Calculated properties

Crystal & Space group & System & Theory & Remark & Result & experiment \\
\hline
hexagonal HfMo$_2$S$_8$W & P$\bar{6}$m2, hexagonal & - & r²SCAN+D3(BJ) & without LO-TO splitting & top optical phonon 458 cm⁻¹ & - \\
AuAgBr6 & R-3 & - & HISS & - & volume 28.9 Å³ per atom & - \\
cubic BN & F$\bar{4}$3m, cubic & uniaxial [001] strain of +3.6% & AM05 & - & volume 6.0 Å³ per atom & unstrained BN (F-43m): volume 5.91 Å³/atom (diffraction) \\
BaCaAgBi & F-43m & - & LC-ωPBE & - & calculated smallest direct gap 3.219 eV & - \\
Pd8NiPt & Cmmm & - & PBEsol & - & density 12.89 g/cm³; mean distance to the nearest neighbour 2.689 Å; lattice constant a 3.846 Å; lattice constant b 19.27 Å; lattice constant c 3.841 Å; mean distance from Ni to its 12 nearest neighbours 2.687 Å & - \\
tetragonal GeMoNbTi & P4mm, tetragonal & - & AM05 & - & density of states within about 0.2 eV of the Fermi level 0.708 states/eV per atom; mean Fermi velocity 3.495 10⁵ m/s & - \\
La3In2Ga & P-3m1 & - & r²SCAN & - & density of states within about 0.2 eV of the Fermi level 0.457 states/eV per atom; Drude plasma energy (mean over directions) 3.276 eV; Drude plasma energy (in the basal plane) 3.261 eV; Drude plasma energy (along c) 3.305 eV; resistivity times mean free path, ρλ (mean over directions) 29.98 10⁻¹⁶ Ω m²; resistivity times mean free path, ρλ (in the basal plane) 30.02 10⁻¹⁶ Ω m² & - \\
tetragonal Pb$_7$SnTe$_8$ & P4/mmm, tetragonal & - & PBEsol & - & volume 33.1 Å³ per atom & - \\